First-principles data

Ba₄Bi₅As₂ (barium bismuth arsenide) (space group P2/m) was studied in r²SCAN+rVV10 (remark: metallic, and in good metals electrons carry most of the heat), where its Pugh's ratio B/G equals 3.16, its longitudinal wave velocity equals 2.74 km/s, its shear wave velocity equals 1.29 km/s, its vm equals 1.45 km/s, its Debye temp. equals 132 K and its amorphous limit of the lattice thermal conductivity equals 0.28 W/m-K.

Within r²SCAN+U, Ca₃Mg₂V₃O₁₂ (calcium magnesium vanadium oxide) (space group I4₁/acd) is found to have a Pugh's ratio B/G of 1.89, a longitudinal wave velocity of 7.49 km/s, a shear wave velocity of 4.18 km/s, a vm of 4.65 km/s, a Debye temp. of 605 K and an amorphous limit of the lattice thermal conductivity of 1.7 W/m-K.

When YbFe2Ge2 (I4/mmm) is measured, the Debye temperature is 253 K (calorimetric, T^3 term of the heat capacity). Within r²SCAN, YbFe2Ge2 (space group I4/mmm) (remark: metallic, and in good metals electrons carry most of the heat) is found to have a Pugh's ratio B/G of 2.05, a longitudinal wave velocity of 4.21 km/s, a shear wave velocity of 2.29 km/s, a vm of 2.55 km/s, a Debye temp. of 298 K and an amorphous limit of the lattice thermal conductivity of 0.75 W/m-K.

Y₂Rh₄GaGe₃ (yttrium rhodium gallium germanide) (space group P4̄m2) was studied in r²SCAN (remark: metallic, and in good metals electrons carry most of the heat), where its Pugh's ratio B/G equals 4.05, its longitudinal wave velocity equals 4.92 km/s, its shear wave velocity equals 2.12 km/s, its vm equals 2.39 km/s, its Debye temp. equals 274 K and its amorphous limit of the lattice thermal conductivity equals 0.76 W/m-K.

Within r²SCAN, Ni2Sn (space group P63/mmc) (remark: metallic, and in good metals electrons carry most of the heat) is found to have a Pugh's ratio B/G of 3.77, a longitudinal wave velocity of 4.83 km/s, a shear wave velocity of 2.14 km/s, a vm of 2.41 km/s, a Debye temp. of 301 K and an amorphous limit of the lattice thermal conductivity of 0.89 W/m-K.

GaO (space group P41212) was studied in r²SCAN, where its Pugh's ratio B/G equals 2.78, its longitudinal wave velocity equals 5.81 km/s, its shear wave velocity equals 2.86 km/s, its vm equals 3.21 km/s, its Debye temp. equals 380 K and its amorphous limit of the lattice thermal conductivity equals 1.0 W/m-K.

Sr₃RuO₆ (strontium ruthenium oxide) (space group P1) was studied in r²SCAN, where its Pugh's ratio B/G equals 2.22, its longitudinal wave velocity equals 5.47 km/s, its shear wave velocity equals 2.91 km/s, its vm equals 3.25 km/s, its Debye temp. equals 402 K and its amorphous limit of the lattice thermal conductivity equals 1.1 W/m-K.

Sr₃Al₂NbO₉ (strontium aluminum niobium oxide) (space group P3̄m1) was studied in r²SCAN (remark: metallic, and in good metals electrons carry most of the heat), where its Pugh's ratio B/G equals 1.66, its longitudinal wave velocity equals 7.78 km/s, its shear wave velocity equals 4.50 km/s, its vm equals 4.99 km/s, its Debye temp. equals 657 K and its amorphous limit of the lattice thermal conductivity equals 1.8 W/m-K.